Calculated properties

We ran GGA-PBE on YNdO3 (P3m1) (at 4 GPa) and found that its mean atomic volume is 14.1 Å^3/atom. When V₂BiNaO₆ (P1) is calculated with PBE+U, the mean atomic volume is 11.8 Å^3/atom. When Zn₅CdS₆ (Amm2) is calculated with PBE+D3(BJ), the mean atomic volume is 22.8 Å^3/atom. When Zn₂TlNaBr₆ (Pmm2) (at 5 GPa) is calculated with PET-OMat-S (machine-learned potential), the mean atomic volume is 26.0 Å^3/atom. When ZrCo₂Si₂ (I4/mmm) (+3% biaxial strain in the (001) plane) is calculated with PET-OMAD-S (machine-learned potential), the mean atomic volume is 13.6 Å^3/atom. When Al₃Ag (Cmmm) is calculated with GGA-PBEsol, the mean atomic volume is 16.3 Å^3/atom. We ran CHGNet 0.3.0 (machine-learned potential) on cubic lead hafnate (Pm3̄m) (at 6 GPa) and found that its mean atomic volume is 14.0 Å^3/atom. As measured, PbHfO3 (Pbam) at ambient pressure has a volume of 13.97 Å³/atom (diffraction). We ran GGA-PBE on cubic potassium calcium chloride and found that its mean atomic volume is 31.5 Å^3/atom. We ran GGA-PBE on cuprite (dicopper oxide) and found that its mean atomic volume is 13.3 Å^3/atom. Experimentally, it has a volume of 12.96 Å³/atom (diffraction). When Zr₂LaKSe₆ (P4/mmm) is calculated with PET-OMat-S (machine-learned potential), the mean atomic volume is 28.7 Å^3/atom. When Ni₂Pt₂GeSi₃ (Pm) (-0.75% uniaxial strain along [100]) is calculated with GGA-PBE, the mean atomic volume is 14.1 Å^3/atom. When InCu₂Ag (F4̄3m) is calculated with GGA-PBEsol, the mean atomic volume is 15.1 Å^3/atom. We ran PBE+D3(BJ) on Mo₂WTaSe₈ (Cm) (+0.75% uniaxial strain along [010]) and found that its mean atomic volume is 20.2 Å^3/atom. We ran r²SCAN on Ga₄AsSb₃ (Fmm2) and found that its mean atomic volume is 27.2 Å^3/atom. When tantalum(V) oxide (Pmmn) is calculated with GGA-PBEsol, the mean atomic volume is 13.8 Å^3/atom. Experiment gives Ta2O5 (Pmmm) a volume of 12.73 Å³/atom (diffraction). When AuCuPdSn (P3m1) is calculated with GGA-PBEsol, the mean atomic volume is 18.2 Å^3/atom. When GaAl₂P₂As (P3m1) is calculated with WC, the mean atomic volume is 21.5 Å^3/atom. When MoW₃Se₈ (Imm2) (-1.5% uniaxial strain along [001]) is calculated with rVV10, the mean atomic volume is 21.2 Å^3/atom. We ran rev-vdW-DF2 on NiAsSe₃ (C2/m) (-1.2% biaxial strain in the (001) plane) and found that its mean atomic volume is 20.9 Å^3/atom. When SnGeTe₂ (Pmn2₁) is calculated with rev-vdW-DF2, the mean atomic volume is 30.0 Å^3/atom. We ran PET-MAD-S 1.6 (machine-learned potential) on AlScLaN₃ (P3m1) and found that its mean atomic volume is 12.3 Å^3/atom. When Pb₂SiGe₃ (P3m1) is calculated with r²SCAN, the mean atomic volume is 27.4 Å^3/atom. When In₆N₅P (P3m1) is calculated with PET-OMat-S (machine-learned potential), the mean atomic volume is 17.5 Å^3/atom. When Nb₂TaHfN₄ (P2/m) is calculated with PET-OMat-S (machine-learned potential), the mean atomic volume is 11.2 Å^3/atom.